DFT results

| Formula | Symmetry | measured | Method | Atomic volume [A^3/atom] |
|---|---|---|---|---|
| orthorhombic Ag2 Hg1 I2 S1 | Cmc2_1, orthorhombic | volume = 30.60 Å³/atom (diffraction) | PET-OMat-S (machine-learned potential) | 32.9 |
| orthorhombic Co1 Fe4 Ni2 | Fmm2, orthorhombic | - | PET-OMat-S (machine-learned potential) | 11.3 |